hexagonal Zn2Y2Gd3 (P63/mmc) was studied in PBE+U, where its largest spin moment on one atom equals 7.080 μB.

MnZnTe2 (Cm) (-0.75% biaxial strain in the (010) plane) was studied in LDA, where its largest spin moment on one atom equals 4.564 μB.

Within r²SCAN, Cd3V2O7 (Cmc21) is found to have a largest spin moment on one atom of 1.050 μB.

Within PBE+U, monoclinic FeCa2Rb2O4 (C2/m) is found to have a largest spin moment on one atom of 3.750 μB.

Within r²SCAN, monoclinic Pb2V3O9 (Cc) is found to have a largest spin moment on one atom of 1.000 μB.

alpha-ferric phosphate (P3121) was studied in GGA-PBE (remark: not the ground state), where its largest spin moment on one atom equals 3.633 μB. In the lab, FePO4 (Pnma) shows an ordered moment of 4.15 μB (for Fe, at 2 K, by neutron diffraction, on a powder).

Within PBE+U, hexagonal Co6GdSi6 (P6/mmm) is found to have a largest spin moment on one atom of 6.910 μB.

Within GGA-PBE, CdHgV4O8 (F-43m) (remark: not the ground state) is found to have a largest spin moment on one atom of 2.051 μB.

Within r²SCAN, orthorhombic Mn3Ba2NaO6 (Fmmm) is found to have a largest spin moment on one atom of 3.250 μB.

Within GGA-PBE, Y6Co2In (Immm) is found to have a largest spin moment on one atom of 0.000 μB.

orthorhombic VLaCaO4 (Aem2) was studied in PBE+U, where its largest spin moment on one atom equals 1.840 μB.

orthorhombic MnSiO4 (Cmmm) was studied in HSE (remark: not the ground state), where its largest spin moment on one atom equals 2.904 μB.